Computed values

* gamma-silicon nitride, Pd$_{Si}$ defect (6-fold site), 4.17% Pd-doped: CAM-B3LYP+SOC computed largest eigenvalue gap in the neighborhood of the Fermi level 7.136 eV, computed energy separation between the highest filled and lowest empty states 7.136 eV; vs observed: undoped Si3N4 (cubic spinel, Fd-3m): band gap = 4.8 eV (powder, soft X-ray absorption and emission spectroscopy)
* B$_{5}$P$_{2}$AsSb$_{2}$ (space group P1): PET-MAD-S 1.6 (machine-learned potential) Debye temperature derived from elastic moduli 648.8 K
* LaMnAl11 (space group P-1), Hg substituting for Al (next to 10 Al), 1 in 22: v2-sregTM electronic DOS in a window of about ±0.4 eV centered on the Fermi energy 0.463 states/eV per atom
* BaInAlTe$_{4}$ (space group P4/nbm): HSE formation energy -1.02 eV/atom
* Ca2PdAu (space group Cmmm): r²SCAN computed VBM–CBM gap 0.00 eV
* AuBiOSe (space group P2$_{1}$): DD-PBE0 computed largest eigenvalue gap in the neighborhood of the Fermi level 1.301 eV, computed energy separation between the highest filled and lowest empty states 1.301 eV
* K2OsBr6 (space group Fm-3m), neutral H interstitial, 36-atom cell: TASK electronic DOS in a window of about ±0.4 eV centered on the Fermi energy 0.344 states/eV per atom, electron spin polarization in an energy window around E$_{F}$ -99.91 %, cell spin magnetic moment 9 μ_B, largest single-site spin moment (m$_{max}$) 1.708 μ_B
* CaYPd$_{4}$Ga$_{2}$ (space group P$\bar{6}$m2), Va$_{Ca}^{0}$ defect, periodic cell with 32 atoms: HSE electronic DOS in a window of about ±0.4 eV centered on the Fermi energy 0.378 states/eV per atom
* RhO2 (space group Pa-3), (111) surface, 8.3 Å film: TM (remark: doubtful: it includes the strain energy of another functional's geometry) surface energy γ 1.66 J/m²
* Mg$_{2}$CrAl$_{3}$S$_{8}$ (space group R$\bar{3}$m), Mg$_{Al}^{0}$ defect, periodic cell with 28 atoms: TPSS cell spin magnetic moment 5 μ_B, largest single-site spin moment (m$_{max}$) 2.715 μ_B
* V2Ni3 (space group Cmcm), (100) surface, 12.6 Å film: r²SCAN electronic DOS in a window of about ±0.2 eV centered on the Fermi energy 0.783 states/eV per atom, electron spin polarization in an energy window around E$_{F}$ 8.01 %, largest single-site spin moment (m$_{max}$) 1.108 μ_B
* SnPbGe$_{10}$S$_{2}$Se$_{10}$ (space group Cm): TASK computed VBM–CBM gap 0.69 eV
* cubic Zr2C (space group Fd-3m), (001) surface, 7.0 Å film: LDA electronic DOS in a window of about ±0.2 eV centered on the Fermi energy 0.782 states/eV per atom
* IrPdZnSn (space group I$\bar{4}$m2), (1 0 0)-oriented surface, slab thickness = 12.4 Å: r2SCAN+SOC computed VBM–CBM gap 0.00 eV
* Fe$_{5}$CoPd$_{2}$Pt$_{2}$ (space group Pmm2): r2SCAN+rVV10 (remark: doubtful: it includes the strain energy of another functional's geometry) formation energy -0.17 eV/atom
* YAuAgIn (space group F$\bar{4}$3m), (1 1 0)-oriented surface, slab thickness = 4.9 Å: GGA-PBEsol surface energy γ 1.10 J/m²